Crystal & Symmetry & Case & Functional & Remark & Result & measured \\
\hline
InLuY2Mg2 & P-3m1 & biaxially strained by -0.75% in the (0001) plane & HSE06 hybrid DFT & - & density of states within about 0.2 eV of the Fermi level 0.558 states/eV per atom; energy relative to the unstrained cell 1.279 meV/atom; mean in-plane stress, positive in tension -1.077 GPa & - \\
Cs3SO4H & P-43m & - & SevenNet-0 (machine-learned potential) & - & shear modulus (Hill average) 8.74 GPa; Young's modulus (Hill average) 22.67 GPa; elastic constant C11 27.42 GPa; elastic constant C12 14.08 GPa; elastic constant C44 10.48 GPa; Poisson's ratio (Hill average) 0.296 & - \\
Pb3V2NbMg6 & C2/m & - & vdW-DF-C09 & - & net moment 0.38 μB per atom & - \\
GePbSi2C3Sn & Cm & - & r2SCAN meta-GGA & - & lowest optical phonon at the zone centre (negative if imaginary) 102.4 cm⁻¹ & - \\
VP2 (vanadium diphosphide) & C2/m & - & BEEF-vdW & - & energy of formation -0.59 eV per atom & - \\
YMg5 & Cmmm & sheared by +3.6% between the [001] and [100] axes & HSE12s & without LO-TO splitting & top optical phonon 238 cm⁻¹ & - \\
AsSe3S2F & P1 & - & HSE06+D3(BJ) & doubtful: the cell and its end members may not have kept one structure & energy of mixing from AsS5F and AsSe5F in the P1 structure 10.35 meV/atom & - \\
TlAgS2 & P-4m2 & - & HSE06 hybrid DFT & - & volume 25.7 Å³ per atom & - \\
Be2ZnCdSe4 & Pc & - & DFT-LDA & doubtful: it includes the strain energy of another functional's geometry & energy of formation -0.67 eV per atom & - \\
Zr2S & P-3m1 & - & r²SCAN-L & - & density of states within about 0.2 eV of the Fermi level 0.368 states/eV per atom; mean Fermi velocity 3.725 10⁵ m/s & - \\
AlRuMg2 & P63/mmc & - & r2SCAN meta-GGA & - & density 4.186 g/cm³; mean distance to the nearest neighbour 2.671 Å; lattice constant a 4.336 Å; lattice constant c 8.610 Å; mean distance from the Al site to its 3 nearest neighbours 2.503 Å & - \\
Rh2IrP3I5Cl & Cm & - & HISS & - & computed band gap 0.94 eV & - \\
Zr3N4 (trizirconium tetranitride) & R-3m & - & PET-OMat-S (machine-learned potential) & - & energy of formation -1.58 eV per atom & - \\
Ti4ZnCoN2 & Amm2 & - & HSE06 hybrid DFT & - & volume 11.8 Å³ per atom & - \\
Ga2Sc4Ca4O13 & I-42m & - & GGA-PBEsol & - & shear modulus (Hill average) 21.42 GPa; Young's modulus (Hill average) 59.06 GPa; highest zone-centre vibration of the computed cell 698.7 cm⁻¹; energy of mixing from Ca4Sc6O13 and Ca4Ga6O13 in the I-43m structure 3.660 meV/atom; Poisson's ratio (Hill average) 0.378; longitudinal speed of sound in a polycrystal 6.119 km/s & - \\
Zn2NbHf & Fm-3m & - & r2SCAN meta-GGA & - & volume 16.8 Å³ per atom & - \\
PtRhGe & F-43m & - & r2SCAN meta-GGA & - & lowest optical phonon at the zone centre (negative if imaginary) 185.2 cm⁻¹ & - \\
PbPt4Ti4Si3 & I-42m & - & GGA-PBEsol & - & elastic Debye temperature 333.5 K & - \\
4H-elemental silver & - & under uniaxial strain of -2.4% in the [11-20] direction & r2SCAN meta-GGA & - & mean transverse strain 0.837 % & - \\
Au2Pd & C2/m & - & HSE06 hybrid DFT & without LO-TO splitting & top optical phonon 172 cm⁻¹ & - \\
Ni2PdPtSi2 & P4mm & - & r2SCAN meta-GGA & - & energy of formation -0.66 eV per atom & - \\
TiAlCu2 & P4/nmm & - & HSE06 hybrid DFT & - & energy of formation -0.19 eV per atom & - \\
TeO2 (tellurium(IV) oxide) & Fdd2 & - & r2SCAN meta-GGA & - & volume 16.0 Å³ per atom & TeO2 (P41212): volume 14.70 Å³/atom (diffraction) \\
SrNa2SiO4 & I-42m & - & HSE06 hybrid DFT & - & highest zone-centre vibration of the computed cell 872.4 cm⁻¹; hole mass (harmonic mean over directions) 3.463 m_e & - \\
TiAs2S6 & R3 & - & rVV10 & - & energy of formation -0.46 eV per atom & - \\
Na2TeO4 (disodium tellurate) & I-42m & - & SCAN+rVV10 & - & volume 18.1 Å³ per atom & Na2TeO4 (Pbcn): volume 13.22 Å³/atom (diffraction) \\
MgAg2SiTe4 & I-42m & - & PET-OMat-S+D3(BJ) (machine-learned potential) & - & energy of formation -0.19 eV per atom & - \\
Cr3Si-type AlMo3 & - & - & GGA-PBEsol & - & lattice constant a 4.923 Å; density 8.766 g/cm³; mean distance to the nearest neighbour 2.534 Å & a = 4.95 Å (A15), density 8.2 g/cm³ \\
Ti4Pt4GeSi3 & I-42m & - & AM05 & doubtful: it includes the strain energy of another functional's geometry & energy of formation -0.94 eV per atom & - \\
ordered Al0.4In0.4Ga0.2N & R-3m & - & MACE-MPA-0 (machine-learned potential) & - & bulk modulus 207 GPa & - \\
NaHSe (sodium hydroselenide) & R3m & - & MACE-MPA-0 (machine-learned potential) & - & volume 20.2 Å³ per atom & - \\
ordered In0.5Ga0.5Sb0.75As0.25 & C2 & - & GGA-PBEsol & - & shear modulus (Hill average) 26.57 GPa; Young's modulus (Hill average) 67.71 GPa; highest zone-centre vibration of the computed cell 235.0 cm⁻¹; energy of mixing from InGaAs2 and InGaSb2 in the I-42d structure 10.67 meV/atom; Poisson's ratio (Hill average) 0.274; Vickers hardness (empirical estimate) 4.012 GPa & - \\